DFT results

LaTaO<sub>4</sub> (I4<sub>1</sub>/a, tetragonal) / DFT (r2SCAN) / volume: 14.1 Å³ per atom [experimental value: LaTaO4 (Cmc21): volume 13.63 Å³/atom (diffraction)]
BaF2 (P-62m) / BLYP / volume: 18.9 Å³ per atom [experimental value: BaF2 (Fm-3m): volume 19.86 Å³/atom (diffraction)]
MoPt (P-6m2, hexagonal) / DFT (PBEsol) / volume: 15.0 Å³ per atom
orthorhombic NiSi (Pnma, orthorhombic) / optB88-vdW / volume: 12.4 Å³ per atom [experimental value: volume 12.09 Å³/atom (diffraction)]
BaAgAuS<sub>2</sub> (Cmme, orthorhombic) / DFT (PBEsol) / volume: 22.2 Å³ per atom
rocksalt TiC (Fm-3m, cubic) / DFT (PBEsol) / volume: 9.9 Å³ per atom [experimental value: volume 10.13 Å³/atom (diffraction)]
YAsO<sub>3</sub> (R3m, rhombohedral) / PET-MAD-S 1.6 (machine-learned potential) / volume: 17.4 Å³ per atom
rhombohedral Li₂RbSbBr₆ (#148) / hybrid DFT (HSE06) / volume: 34.9 Å³ per atom
Sc<sub>4</sub>AlGa<sub>3</sub> (Cm, monoclinic), at 20 GPa / SG4 / volume: 16.1 Å³ per atom
InGa<sub>3</sub>Sb<sub>4</sub> (Pmm2, orthorhombic) / DFT (PBEsol) / volume: 30.0 Å³ per atom
ScNiRhSi<sub>2</sub> (I-4m2, tetragonal) / r2SCAN-L / volume: 14.6 Å³ per atom
MgYNi<sub>2</sub>Bi<sub>2</sub> (P-3m1, trigonal) / PET-OMat-S (machine-learned potential) / volume: 20.5 Å³ per atom
In<sub>3</sub>AlPAs<sub>3</sub> (Pmm2, orthorhombic), at 2 GPa / DFT (LDA) / volume: 24.8 Å³ per atom
Cs<sub>2</sub>CoS<sub>2</sub>F (P-3m1, trigonal), +0.75% uniaxial strain along [0001] / hybrid DFT (HSE06) / volume: 22.2 Å³ per atom
TiSn<sub>3</sub>O<sub>8</sub> (Immm, orthorhombic) / DFT (PBEsol) / volume: 11.7 Å³ per atom
Ir<sub>6</sub>Zn<sub>3</sub>Al<sub>2</sub>Ga (Immm, orthorhombic) / DFT (PBEsol) / volume: 13.4 Å³ per atom
CoNi<sub>3</sub>Ag<sub>2</sub> (P2/m, monoclinic) / MACE-MPA-0 (machine-learned potential) / volume: 13.4 Å³ per atom
tetragonal NbHfSc₂O (#123) / DFT (PBEsol) / volume: 16.8 Å³ per atom
chalcopyrite CdSnAs<sub>2</sub> (I-42d, tetragonal) / BEEF-vdW / volume: 30.2 Å³ per atom
Au<sub>2</sub>ZnSnS<sub>4</sub> (I-42m, tetragonal) / vdW-DF3-opt2 / volume: 22.7 Å³ per atom
Cd2SeTe (P-4m2), -0.75% uniaxial strain along [001] / DFT (r2SCAN) / volume: 31.9 Å³ per atom
BaCaGa (P4/nmm, tetragonal) / vdW-DF3-opt2 / volume: 34.2 Å³ per atom
Ag<sub>2</sub>CaSnS<sub>4</sub> (I-42m, tetragonal) / hybrid DFT (HSE06) / volume: 25.9 Å³ per atom
HfZr<sub>2</sub>TiO<sub>8</sub> (P-42m, tetragonal) / DFT (r2SCAN) / volume: 10.8 Å³ per atom